Calculated properties

Stillinger-Weber (force field) gives Zn5S3Se2 [R3m] (-2% uniaxial strain along [1-100]) a mean atomic volume of 20.9 Å^3/atom.

PET-MAD-S 1.6 (machine-learned potential) predicts that BaCaW2O8 [I-4, No. 82] has a mean atomic volume of 14.9 Å^3/atom.

MACE-MPA-0 (machine-learned potential) predicts that LiYSeTe [P3m1, No. 156] has a formation energy from the elements of -1.50 eV/atom.

When PbTiO3 (P4mm) is measured, the volume is 12.66 Å³/atom (90 K, diffraction). rev-vdW-DF2 gives cubic PbTiO3 [Pm-3m] a mean atomic volume of 12.3 Å^3/atom.

LDA predicts that Pb3S2Se [I4/mmm, No. 139] (+1% biaxial strain in the (001) plane) (remark: without LO-TO splitting) has a highest optical phonon frequency at Γ of 194 cm^-1.

In experiments on Pd (Fm-3m), the C44 is 71.7 GPa (fcc, 298 K). LDA gives Pd (palladium) a C44 of 86.35 GPa.

AM05 gives InGaO3 [Cm] (+2.25% shear strain between [010] and [100]) a conduction-band effective mass of 0.15 m_e.

In experiments on NaCrO2 (α-NaFeO2 type, R-3m) at ambient pressure, a = 2.968, c = 15.94 Å. PBE gives O3-type sodium chromite (at 5 GPa) an a-axis lattice constant of 2.992 angstrom, a c-axis lattice parameter of 15.71 angstrom, a volumetric mass density of 4.375 g/cm^3, a mean nearest-neighbor separation of 2.097 angstrom and an average distance from the Cr site to its 6 nearest neighbors of 2.016 angstrom.

PET-OMat-S (machine-learned potential) predicts that ordered Al0.75Ga0.25P [P-43m, No. 215] has a formation energy from the elements of -0.58 eV/atom.

PBEsol predicts that In2GaP3 [P3m1, No. 156] (+1.5% uniaxial strain along [0001], other dimensions held) has a conduction-band effective mass of 0.05 m_e.

r²SCAN predicts that Ga4PAsSb2 [Ama2] has a calculated energy band gap of 0.39 eV.

PET-OMat-S (machine-learned potential) predicts that CuMgSe2 [R3m, No. 160] has a mean atomic volume of 23.8 Å^3/atom.

PET-MAD-S 1.6 (machine-learned potential) predicts that TaTi3Si4 [Pmmm, No. 47] (+1.5% biaxial strain in the (001) plane) has a mean atomic volume of 15.0 Å^3/atom.

rev-vdW-DF2 predicts that HfNb2N3 [P2/m, No. 10] has a calculated energy band gap of 0.00 eV.

As measured, GaSb (F-43m) has a shear modulus of 34.2 GPa (isotropic average of measured elastic constants) and a Young's modulus of 88 GPa (zincblende, isotropic polycrystal average). PBEsol gives GaSb (gallium antimonide) a polycrystalline shear modulus in the Voigt-Reuss-Hill approximation of 31.12 GPa, a Hill-averaged Young's modulus of 77.90 GPa and an energy relative to wurtzite of -11.31 meV per atom.

MEAM (force field) gives alpha-cobalt (-1.5% biaxial strain in the (0001) plane) a strain-induced change in total energy of 6.075 meV per atom and an average of the two in-plane principal stresses (tension taken as positive) of -6.067 GPa.